DFT results

Formula & Symmetry & System & Theory & Result & experiment \\
\hline
Mo2Si3C5 & R3m & -0.5% uniaxial strain along [0001] & r2SCAN & unit-cell edge length a 3.103 Å; lattice constant c 40.72 Å; density ρ 4.932 g/cm^3; nearest-neighbor distance averaged over all atoms 1.916 Å; shortest Si nearest-neighbour distance 1.874 Å; distance from Si to its farthest first-shell neighbor 1.943 Å & - \\
Ti3GaB & Pm-3m & - & r2SCAN & unit-cell edge length a 4.233 Å; density ρ 4.907 g/cm^3; nearest-neighbor distance averaged over all atoms 2.292 Å & - \\
Hf3TiSe5Te3 & P3m1 & at 8 GPa & r2SCAN+rVV10 & unit-cell edge length a 3.634 Å; lattice constant c 23.67 Å; density ρ 8.345 g/cm^3; nearest-neighbor distance averaged over all atoms 2.657 Å; shortest Hf nearest-neighbour distance 2.620 Å; distance from Hf to its farthest first-shell neighbor 2.797 Å & - \\
La2Ru3Co & R-3m & - & PBEsol & unit-cell edge length a 5.300 Å; lattice constant c 13.04 Å; density ρ 10.05 g/cm^3; nearest-neighbor distance averaged over all atoms 2.803 Å & - \\
AgSn2Bi3 & Cc & - & r2SCAN & unit-cell edge length a 8.120 Å; lattice parameter b 14.30 Å; lattice constant c 8.188 Å; density ρ 7.195 g/cm^3; nearest-neighbor distance averaged over all atoms 2.834 Å; β angle of the conventional unit cell 109.3 deg & - \\
4H-SiC & - & -1.5% biaxial strain in the (11-20) plane & r2SCAN & unit-cell edge length a 3.046 Å; lattice constant c 9.923 Å; density ρ 3.307 g/cm^3; nearest-neighbor distance averaged over all atoms 1.863 Å; shortest Si nearest-neighbour distance 1.862 Å; distance from Si to its farthest first-shell neighbor 1.876 Å & unstrained SiC (4H, P63mc): a = 3.08 Å (may contain about 1 at% Al, X-ray diffraction); unstrained SiC (mixed 4H and 6H, P63mc): density = 3.21 g/cm³ (ceramic, sintered with 1.5 wt% C added, about 0.6 wt% O in powder) \\
KZnSb & P6_3/mmc & - & r2SCAN & unit-cell edge length a 4.523 Å; lattice constant c 10.57 Å; density ρ 4.013 g/cm^3; nearest-neighbor distance averaged over all atoms 2.979 Å & a = 4.54, c = 10.5 Å (diffraction) \\
ordered Si0.5Ge0.5 & Pmma & at 2 GPa & r2SCAN & unit-cell edge length a 3.893 Å; lattice parameter b 3.898 Å; lattice constant c 5.499 Å; density ρ 4.009 g/cm^3; nearest-neighbor distance averaged over all atoms 2.367 Å; shortest Ge nearest-neighbour distance 2.383 Å & - \\